Calculated properties

Crystal; Symmetry; Case; experiment; Functional; Remark; Result
Zr4Ni4TlPb3; P-43m; -; -; r²SCAN; -; "Allen-Dynes logarithmic average frequency ω_ln calculated with the r2SCAN functional 13.9 meV; r2SCAN-calculated λ × mean-squared phonon energy 80 meV²"
Zr-Pd-Bi compound Zr₃Pd₄Bi₄; Amm2, No. 38; -; -; r2SCAN+rVV10; -; "calculated density 9.66 g cm⁻³; decomposition energy ΔE_d (compound minus competing phases) 4 meV atom⁻¹; E_coh 4.76 eV per atom"
cubic Cs₂AgSbCl₆; -; -; -; r²SCAN; -; "highest hole effective mass in any crystal direction 0.44 m0; separation ΔE between the top valence band and the next lower band at the hole band edge 1.24 eV; closest approach in energy of the next band to the lowest conduction band in the vicinity of the CBM 1.82 eV; minimum energy spacing between the highest and second-highest valence bands near the band edge 1.13 eV; energy of the lowest opposite-spin conduction state above the conduction band minimum 0.00 eV; energy separation between the VBM and the opposite-spin valence band edge 0.00 eV"
L21 Ni₂ZnGe; -; -; -; r²SCAN; -; ΔE_f -0.21 eV per atom
OsAl2; I4/mmm; gap: HSE06, wavelength: 589, thickness: 500; -; r2SCAN with independent particles and HSE06's gap, where absorption reaches 1 per μm; by direct transitions alone, 1.12 eV above the indirect gap; absorption onset (α = 1 μm⁻¹) 2.11 eV
Li8BaAu; Amm2; -; -; r2SCAN+rVV10; -; ΔE_f -0.13 eV per atom
magnesium gallium chloride (MgGaCl₃); R3m, No. 160; -; -; r²SCAN; -; "calculated density 2.69 g cm⁻³; decomposition energy ΔE_d (compound minus competing phases) 114 meV atom⁻¹; E_coh 3.24 eV per atom"
Si6XeO12; R-3; -; -; r²SCAN; -; ΔE_f -2.86 eV per atom
InMoS2; P-6m2; -; -; GGA-PBEsol; -; ΔE_f -0.67 eV per atom
potassium bismuth oxide (K₃BiO₄); Pmn2₁, No. 31; -; K3BiO4 (P-1): volume 18.71 Å³/atom (diffraction); r2SCAN+rVV10; -; cell volume per atom 22.2 Å^3/atom
Mo₄SiP; P4/mcc, No. 124; -; -; r²SCAN; -; "calculated density 8.66 g cm⁻³; decomposition energy ΔE_d (compound minus competing phases) 128 meV atom⁻¹; E_coh 5.42 eV per atom; electronic density of states at the Fermi level N(E_F) 0.68 per eV per atom"
Au-Hg-Tl compound Au₄Hg₂Tl; R3̄m, No. 166; -; -; PBEsol, quasi-harmonic to first order; -; "orientationally averaged linear TEC α at T = 300 K (GGA-PBEsol) 23.1 ppm/K; average Grüneisen parameter at 300 K (PBEsol) 2.88"
calcium zinc tin oxide (CaZnSn₂O₆); R3, No. 146; -; -; r²SCAN; -; cell volume per atom 12.4 Å^3/atom
K2TaNbO6; R3m; -; -; r²SCAN; -; "high-frequency dielectric constant ε_∞ 4.92; min. optical phonon freq. (Γ point) 151 1/cm; ω_max(Γ) with LO–TO splitting 914 1/cm; lowest polar phonon frequency 151 1/cm; static birefringence 2.03"
Sr₃H₄S₅; P3̄m1, No. 164; -; -; r2SCAN+rVV10; -; cell volume per atom 22.7 Å^3/atom
Li₄SCl₂; R3̄m, No. 166; -; -; r²SCAN; -; cell volume per atom 18.3 Å^3/atom
YAsSe; Pnma, No. 62; -; -; r²SCAN; -; magnetization M 0.00 Bohr magnetons per atom
cadmium indium tin telluride (CdIn₂SnTe₄); I222, No. 23; -; -; r2SCAN+rVV10; -; cell volume per atom 30.2 Å^3/atom
palladium aluminum silicide (PdAlSi); F4̄3m, No. 216; -; -; GGA-PBEsol; -; ΔE_f -0.54 eV per atom
ε-VO(PO4); Cc; -; -; at 0 K, r2SCAN; -; "maximum r_ij^S 10.63 pm/V; clamped (n³r)_max 88.8 pm/V; maximum clamped n³r/ε (ε along the applied field) 7.67 pm/V"
ZnGeSbP; Pna2₁, No. 33; -; -; r2SCAN+rVV10; -; magnetization M 0.00 Bohr magnetons per atom
La-Mg-Ag-Cd compound La₃Mg₂Ag₃Cd; Amm2, No. 38; -; -; r²SCAN; -; "calculated density 6.40 g cm⁻³; decomposition energy ΔE_d (compound minus competing phases) -8 meV atom⁻¹; E_coh 3.07 eV per atom; electronic density of states at the Fermi level N(E_F) 1.00 per eV per atom"
Zr₂B₂S; R3̄m, No. 166; -; -; phonons alone in PBEsol, at 300 K; -; electron λ_mfp(300 K) 10.0 nm
Zr₂BCl₂; P3̄m1, No. 164; -; -; optB86b-vdW; -; "calculated density 4.58 g cm⁻³; decomposition energy ΔE_d (compound minus competing phases) -60 meV atom⁻¹; electronic density of states at the Fermi level N(E_F) 0.24 per eV per atom"